Compound  Space group  Case  Method  Result  experiment
ordered GaSe0.5S0.5  Pnma  -  r2SCAN+D4  modulus of elasticity in shear 20 GPa; Young's modulus E 49 GPa  -
Cd4Se3S  Pmn21  interstitial O  r2SCAN, against HSE06's band edges  donor ionization energy 1.36 eV; ionisation energy of the defect's deepest level with respect to the closer band edge 0.32 eV  -
YSc7In8Se16  C2/m  -  HSEsol  calculated energy gap 0.41 eV  -
CaO2  I4/mmm  -  r2SCAN  ρ_calc 3.33 g/cc; formation energy with respect to competing phases 80 meV/atom; cohesion energy 4.67 eV/atom  density 3.23 g/cm³
CuPdTe4  P2/m  -  r2SCAN  bulk modulus K 62 GPa  -
Mo3Zn3N  Fd-3m  -  PBEsol  ρ_calc 9.42 g/cc; formation energy with respect to competing phases -44 meV/atom; D(EF) 0.62 per eV per atom  -
TaZn2Ga  P4/mmm  -  r2SCAN  enthalpy of formation -0.19 eV/atom  -
Pb3ZrTi2O9  Pmm2  -  r2SCAN  magnetization M 0.00 μB/atom  -
AgPN2  I-42d  -  r2SCAN+rVV10  average volume per atom 10.9 Å³ per atom  -
ZrGeO4  P-421m  -  r2SCAN  average volume per atom 11.1 Å³ per atom  ZrGeO4 (I41/a): volume 10.41 Å³/atom (diffraction)
ZrNi4As2  P42/mnm  -  r2SCAN+rVV10  bulk modulus K 193 GPa  -
MgPdSn  F-43m  (111) surface plane  r2SCAN  surface energy γ 0.93 J/m^2  -